Simulation summary

PET-OMat-S (machine-learned potential) gives O6Si2Zr (C222) a volume per atom of 17 Å^3/atom.
LDA gives Mo2SeTe3 (Imm2) a volume per atom of 23 Å^3/atom.
LDA gives Al5As2PSb2 (Cm) a volume per atom of 24 Å^3/atom.
rVV10 predicts that F6Pb2Zn (I4/mmm) has a volume per atom of 14 Å^3/atom.
MACE-MPA-0 (machine-learned potential) gives Co4Si4TiZr (C2/m) a volume per atom of 13 Å^3/atom.
rigid-ion Morse (force field) predicts that GeO6Si2 (C2) ((001) biaxial strain, ε = +2.4%) has a volume per atom of 14 Å^3/atom.
GGA-PBE gives 4H-CSi ((0001) biaxial strain, ε = -1%) a volume per atom of 10 Å^3/atom. When unstrained CSi (R3m) is measured, the volume is 10.36 Å³/atom (diffraction).
GGA-PBE predicts that Ge4NiPt2Zr (Pm) (uniaxial [010] strain of +2%) has a volume per atom of 17 Å^3/atom.
PET-MAD-S 1.6 (machine-learned potential) gives SnSi3C2Ge2 (Pmm2) (remark: doubtful: it relaxed to a cell whose proportions differ from the given one's by over 8%) a volume per atom of 16 Å^3/atom.
GGA-PBEsol gives Al8CuMo2Ru (Pmm2) a volume per atom of 18 Å^3/atom.
PET-MAD-S 1.6 (machine-learned potential) predicts that Sr4RhSbO8 (C2/m) (+1.5% uniaxial strain along [010]) has a volume per atom of 14 Å^3/atom.
PET-OMAD-S (machine-learned potential) gives luzonite AlGa3As4 (P-43m) a volume per atom of 23 Å^3/atom.
GGA-PBE gives ScTaC2 (P63/mmc) (+0.5% biaxial strain in the (11-20) plane) a volume per atom of 12 Å^3/atom.
rev-vdW-DF2 gives Sn2SSe (Pmn21) (-3% biaxial strain in the (010) plane) a volume per atom of 25 Å^3/atom.
GGA-PBEsol predicts that CdIn2SiO6 (P-6m2) has a volume per atom of 13 Å^3/atom.
GGA-PBEsol gives alpha-O8P2Sr3 a volume per atom of 13 Å^3/atom. In the lab, O8P2Sr3 (R-3m) shows a volume of 12.76 Å³/atom (diffraction).
GGA-PBEsol predicts that Ge3Si2Ta (P3m1) has a volume per atom of 22 Å^3/atom.
GGA-PBEsol gives N2SnZn (P-6m2) (uniaxial [1-100] strain of +2%) a volume per atom of 13 Å^3/atom.
GGA-PBEsol predicts that Al7Te10 (R32) has a volume per atom of 32 Å^3/atom.
PBE+D3 predicts that Al2AsSb (R3m) ((0001) biaxial strain, ε = +1.6%) has a volume per atom of 27 Å^3/atom.
MACE-MPA-0 (machine-learned potential) predicts that Fe3C2 (I4/mmm) (+1.5% biaxial strain in the (001) plane) has a volume per atom of 9 Å^3/atom.
GGA-PBEsol gives AlAs2Ga (Pm) a volume per atom of 23 Å^3/atom.
PBE+D3(BJ) predicts that InGaZnO4 (R3m) (+0.5% uniaxial strain along [11-20]) has a volume per atom of 12 Å^3/atom.
SevenNet-0 (machine-learned potential) gives Ca2O6RuZr (P4/mmm) (remark: not the ground state) a volume per atom of 13 Å^3/atom.
PET-MAD-S 1.6 (machine-learned potential) predicts that AgF4K2 (I4/mmm) ((110) biaxial strain, ε = -0.75%) has a volume per atom of 17 Å^3/atom. Measurements on unstrained AgF4K2 (Cmce) find a volume of 17.95 Å³/atom (200 K, diffraction).
GGA-PBE predicts that Ni3Si (Fm-3m) has a volume per atom of 11 Å^3/atom.
GGA-PBEsol predicts that O6Pb2TiZr (P4/mbm) has a volume per atom of 13 Å^3/atom.
PET-OMat-S (machine-learned potential) gives ScAlAs2 (P3m1) (at 4 GPa) a volume per atom of 25 Å^3/atom.
GGA-PBEsol gives BaMnCu2 (P4/mmm) a volume per atom of 19 Å^3/atom.
PET-OMat-S (machine-learned potential) gives AlAs6Ga3In2 (Cm) a volume per atom of 26 Å^3/atom.
MACE-MPA-0 (machine-learned potential) gives InAl2P3 (Pmm2) (-2.4% biaxial strain in the (010) plane) a volume per atom of 22 Å^3/atom.
rev-vdW-DF2 gives S10Sn3Ti2 (C2/m) (uniaxial [010] strain of +2.25%) a volume per atom of 22 Å^3/atom.